{"compound": "Ba-Rh-Ag-In compound BaRhAgIn2", "space_group": "I4mm", "method": "PBEsol", "calculated density [g/cm3]": 7.844, "average nearest-neighbour interatomic distance [Å]": 2.840, "lattice parameter a [Å]": 4.558, "mean bond length between the Rh site and its 5 nearest neighbours [Å]": 2.683}
{"compound": "Sn2Ge2Se5S3", "system": "freestanding sheet, both in-plane lattice constants changed by +1.2%", "method": "LDA", "remark": "doubtful", "E_vac − E_CBM [eV]": 5.96}
{"compound": "VSnSe4 (vanadium tin selenide)", "space_group": "P2/m", "system": "with the lattice vectors of VSnS4", "method": "r2SCAN+rVV10", "theoretical band gap Eg [eV]": 0.00}
{"compound": "BaSrF4 (barium strontium fluoride)", "space_group": "P4/mmm", "method": "PBE", "ε(0)": 8.5}
{"compound": "MoTaS3Se", "space_group": "P3m1", "method": "LAK", "remark": "doubtful: it includes the strain energy of another functional's geometry", "formation energy from the elements [eV/atom]": -0.97}
{"compound": "Mn-Cu compound MnCu3", "space_group": "Cmmm", "system": "-1.5% uniaxial strain parallel to [010]", "method": "SevenNet-0 (machine-learned potential)", "remark": "not the ground state", "E_strained − E_unstrained [meV per atom]": 0.144, "uniaxial stress (tension positive) [GPa]": -0.224}
{"compound": "SnBa2GeSe4", "system": "freestanding sheet, with the lattice vectors of Ba2SnGeS4", "method": "HSE06@PBE", "theoretical Eg (direct) [eV]": 0.311}
{"compound": "Zr-Ag compound Zr3Ag", "space_group": "Pm-3m", "method": "PBEsol", "average volume per atom [Å^3/atom]": 20.5, "measured": "Zr3Ag (P4/mmm): volume = 20.78 Å³/atom (diffraction)"}
{"compound": "CdZnO2", "space_group": "R3m", "method": "PBEsol", "K0 [GPa]": 118}
{"compound": "Ruddlesden–Popper Ta2SrLi2O7", "space_group": "I4/mmm", "method": "PBE", "me* [m_0]": 0.43}
{"compound": "HfTi4Se10 (hafnium titanium selenide)", "space_group": "P-3m1", "system": "ε_biax = +1.5% in the (0001) plane", "method": "r2SCAN+rVV10", "theoretical band gap Eg [eV]": 0.00}
{"compound": "α-scandium", "method": "r²SCAN", "average volume per atom [Å^3/atom]": 25.0, "measured": "volume = 24.81 Å³/atom (diffraction)"}
{"compound": "PbHfS3 (lead hafnium sulfide)", "space_group": "Pnma", "system": "-0.5% uniaxial strain parallel to [010]", "method": "PBEsol", "average volume per atom [Å^3/atom]": 22.7, "measured": "unstrained PbHfS3 (Pnma): volume = 23.40 Å³/atom (diffraction)"}
{"compound": "BaAg2Se2 (barium silver selenide)", "space_group": "P-3m1", "method": "SevenNet-0 (machine-learned potential)", "average volume per atom [Å^3/atom]": 27.3}
{"compound": "Mn2Nb Laves phase", "method": "PBE", "magnetic moment [Bohr magnetons per atom]": 0.23}
{"compound": "orthorhombic lithium indium diselenide", "method": "WC", "average volume per atom [Å^3/atom]": 26.3}
{"compound": "SnSi11 (tin silicide)", "space_group": "P-4m2", "method": "GFN1-xTB (tight binding)", "remark": "doubtful: the gap is so narrow that the bands may be inverted", "me* [m_0]": 0.36}
{"compound": "Al3GaAs4 (aluminum gallium arsenide)", "space_group": "P-43m", "system": "+4.5% biaxial strain in (111), no Poisson relaxation", "method": "PBEsol", "remark": "doubtful: it includes the strain energy of another functional's geometry", "E_strained − E_unstrained [meV per atom]": 60.11}
{"compound": "MgScGe2 (magnesium scandium germanide)", "space_group": "Amm2", "system": "ε_biax = +0.8% in the (001) plane", "method": "LDA", "theoretical band gap Eg [eV]": 0.00}
{"compound": "Fe4PbSi3 (iron lead silicide)", "space_group": "R3", "system": "with the lattice vectors of Fe4GeSi3", "method": "revPBE", "electronic density of states near the Fermi level (within about 0.2 eV) [states/eV per atom]": 0.879}
{"compound": "CuAu-ordered GaAlN2", "space_group": "P-4m2", "method": "PBE", "K0 [GPa]": 182}
{"compound": "Zn2Ga3AlO8 (zinc gallium aluminum oxide)", "space_group": "R-3m", "method": "MACE-MPA-0 (machine-learned potential)", "formation energy from the elements [eV/atom]": -2.14}
{"compound": "ZrSn3S8 (zirconium tin sulfide)", "system": "freestanding sheet", "method": "LDA", "E_vac − E_CBM [eV]": 6.19}
{"compound": "TaNbO5 (tantalum niobium oxide)", "space_group": "Pmm2", "system": "ε_biax = -1% in the (001) plane", "method": "PBE", "reciprocal of the direction-averaged inverse hole effective mass [m_0]": 2.008, "E_strained − E_unstrained [meV per atom]": 3.109, "mean in-plane normal stress in the tension-positive convention [GPa]": -3.629}